DFT results

Compound & Symmetry & Case & Functional & Theoretical VBM–CBM gap [eV] & measured \\
\hline
Ta$_{4}$SrO$_{11}$ & #182 & under uniaxial strain of +1% in the [1$\bar{1}$00] direction & DFT-HSE06 & 5.05 & - \\
C18H12N4 & P-1 & at 0.5 GPa & DD-r2SCANH & 2.89 & - \\
CsTaBr3 & P63/mmc & - & DFT-HSE06 & 0.00 & - \\
1T'-MoTe$_{2}$ & - & - & optPBE-vdW & 0.00 & MoTe2 (P21/m): band gap = 0.01 eV (film, 1 layer, Arrhenius fit of resistance near charge neutrality) \\
Ag$_{2}$RuO$_{2}$F$_{4}$ & #12 & - & DFT-HSE06 & 1.97 & - \\
Pb2SnNb3O9 & Cmmm & +3.38% shear strain between [100] and [001] & LDA (VWN) & 0.00 & - \\
Zn$_{3}$STe$_{2}$ & #156 & under uniaxial strain of +0.5% in the [1$\bar{1}$00] direction & DFT-HSE06 & 1.20 & - \\
Zr5SnN8 & F-43m & - & DFT-HSE06 & 2.10 & - \\
ZnGeAs2 & Fdd2 & on the lattice of CdGeAs2 & N12 & 0.00 & unstrained ZnGeAs2 (chalcopyrite, I-42d): band gap = 1.15 eV (300 K) \\
Ni$_{3}$CoZr$_{2}$Ge$_{3}$ & #38 & - & r2SCAN+SOC & 0.00 & - \\
BaSr3O3 & Imm2 & - & DFT-PBEsol & 0.27 & - \\
FePSe & #14 & under uniaxial strain of +0.75% in the [001] direction & DFT-HSE06 & 1.12 & - \\